Calculated properties

| compound | space group | system | functional | remark | result | experimental value |
|---|---|---|---|---|---|---|
| Pt2 Sn1 Zn1 | F-43m | pressurized to 8 GPa | PET-OMAD-S (machine-learned potential) | without LO-TO splitting | highest phonon wavenumber at q = 0 (without LO–TO splitting) 181 cm⁻¹ | - |
| S4 Sn1 V1 | - | two-dimensional structure | PBEsol | - | work function 6.04 eV | - |
| Sb2SeTe2 | - | sheet | PBE+D3(BJ) | doubtful | E_vac − E_CBM 4.58 eV | - |
| Au3 Cu1 Sn4 | P2/m | - | r2SCAN | - | min. Sn–1NN distance 2.754 Å; distance from Sn to its farthest first-shell neighbor 2.970 Å | - |
| Si1 Yb1 | Cmcm | ε = +1.6% along [100], all other strain components zero | r2SCAN | doubtful | mean carrier speed at the Fermi energy 3.714 10⁵ m/s | - |
| Nb3 S8 Ta1 | P2/m | biaxial ε_∥ = +0.75%, (001) plane | PBEsol | - | distance from Nb to its farthest first-shell neighbor 2.516 Å; strain along the (001) plane normal -0.751 % | - |
| monoclinic Cu2GeS3 | - | biaxial ε_∥ = -1%, (001) plane | PBEsol | doubtful: the gap is so narrow that the bands may be inverted | effective mass of electrons 0.08 mₑ | - |
| In2 S1 Sb2 Te5 | - | two-dimensional structure, same cell size and shape as Bi2Sb2STe5 | HSE06@PBE | - | computed band gap E_g 0.91 eV | - |
| SnSi5 | Imm2 | - | BLYP | - | lowest zone-center optical phonon frequency (negative if imaginary) 100.6 cm⁻¹ | - |
| Cu1 Nb1 | Pm-3m | - | PET-OMAD-S (machine-learned potential) | - | single-crystal elastic constant C11 120.3 GPa; single-crystal elastic constant C12 194.0 GPa; single-crystal elastic constant C44 53.56 GPa | - |
| Al2 La1 O6 Y1 | Imm2 | uniaxial strain ε = -4.5% along [001] | HSE06@PBE | - | computed direct gap E_g,dir 6.211 eV | - |
| Hf3 Mo1 N6 Ti2 | Pm | biaxial ε_∥ = -2.4%, (010) plane | MACE-MPA-0 (machine-learned potential) | - | strain energy E_s 16.79 meV per atom; mean in-plane stress σ_∥ (positive = tensile) -10.87 GPa | - |
| Fe4 In2 Nb1 Ta1 | R-3m | +2.4% (0001) biaxial strain, out-of-plane dimension fixed | revPBE | - | strain energy E_s 22.52 meV per atom; mean in-plane stress σ_∥ (positive = tensile) 9.332 GPa | - |
| W4S7Te | Cm | - | vdW-DF2 | - | effective mass of electrons 0.57 mₑ | - |
| Fe1 Mn1 Ni1 | P3m1 | - | MEAM (force field) | - | single-crystal elastic constant C44 43.77 GPa; Poisson's ratio (Voigt–Reuss–Hill average) 0.349; longitudinal wave velocity of the polycrystalline aggregate 5.458 km/s; transverse elastic wave velocity in the polycrystal 2.631 km/s; elastic-constant Debye temperature T_D 387.3 K | - |
| Au1 In2 Ni1 | P2/m | biaxial ε_∥ = +1.5%, (100) plane | PBEsol | - | distance from In to its farthest first-shell neighbor 2.952 Å; strain along the (100) plane normal -1.503 % | - |
| Ir1 Ru1 Si4 | P4/mmm | - | PBE | - | electronic density of states near the Fermi level (within about 0.2 eV) 0.595 states/eV per atom | - |
| As2 Ni1 V1 | Pmn21 | uniaxial strain ε = +0.8% along [100] | CHGNet 0.3.0 (machine-learned potential) | doubtful: it relaxed to a cell whose proportions differ from the given one's by over 8% | strain energy E_s -0.108 meV per atom; uniaxial stress (+ tensile, − compressive) -0.015 GPa | - |
| rutile SnO2 | P42/mnm | uniaxial strain ε = +3% along [001] | GW (G₀W₀@PBE) | - | computed band gap E_g 2.09 eV | unstrained SnO2 (P42/mnm): band gap 3.6 eV (bulk) |
| scheelite-type ZrSiO4 | - | +2% (100) biaxial strain, out-of-plane dimension fixed | r2SCAN | - | computed band gap E_g 4.63 eV | unstrained ZrSiO4 (phase not stated): band gap 6.5 eV |
| cubic perovskite PbSnO3 | - | - | LDA | doubtful | ⟨d_NN⟩ 2.186 Å | - |
| cuprostibite (Cu2Sb) | - | biaxial ε_∥ = +1.5%, (001) plane | r2SCAN | - | electronic density of states near the Fermi level (within about 0.2 eV) 0.281 states/eV per atom; strain energy E_s 3.109 meV per atom; mean in-plane stress σ_∥ (positive = tensile) 1.950 GPa | - |
| Co1 Cu1 Zr2 | Pm | uniaxial strain ε = -1.5% along [001] | EAM (force field) | doubtful: it relaxed to a cell whose proportions differ from the given one's by over 8% | V/N 16.2 A^3/atom | - |
| Ge2 Ni1 Pd3 Si2 | Pm | biaxial ε_∥ = +2%, (001) plane | PBEsol | - | unit-cell edge length a 5.664 Å; unit cell dimension b 3.534 Å; cell parameter along the c axis 5.922 Å; mass density 8.117 g/cm^3; ⟨d_NN⟩ 2.407 Å; min. Pd–1NN distance 2.360 Å | - |
| Ge1 Pd1 | P63/mmc | initially NiAs-type | PBE | - | electronic density of states near the Fermi level (within about 0.2 eV) 0.406 states/eV per atom; mean carrier speed at the Fermi energy 8.271 10⁵ m/s; ΔE (vs. Pnma phase) 96.44 meV per atom | - |
| Al1 As3 B1 Ga1 | P3m1 | biaxial ε_∥ = +0.8%, (0001) plane | SevenNet-0 (machine-learned potential) | - | strain energy E_s 1.027 meV per atom; mean in-plane stress σ_∥ (positive = tensile) 1.024 GPa | - |
| Ag1 Sn2 | P6/mmm | pressurized to 6 GPa | PBE | - | electronic density of states near the Fermi level (within about 0.2 eV) 0.388 states/eV per atom | - |
| HfZrN2 | C2/m | on the lattice of HfTiN2 | PBEsol | - | electronic density of states near the Fermi level (within about 0.4 eV) 0.275 states/eV per atom | - |
| Ge1 O4 Sn3 | P4mm | - | vdW-DF-cx | - | computed band gap E_g 0.31 eV | - |
| GeSc2Se2Te2 | Imm2 | - | PET-OMAD-S (machine-learned potential) | without LO-TO splitting | highest phonon wavenumber at q = 0 (without LO–TO splitting) 238 cm⁻¹ | - |
| Li1 Sc1 Se2 | Imma | - | PBEsol | - | E_form -1.58 eV atom⁻¹ | - |
| L10 CoPt | P4/mmm | pressurized to 6 GPa | PBE | - | total magnetic moment per atom 1.09 Bohr magnetons per atom | CoPt (P4/mmm) at ambient pressure: net moment 1.2 μB/atom |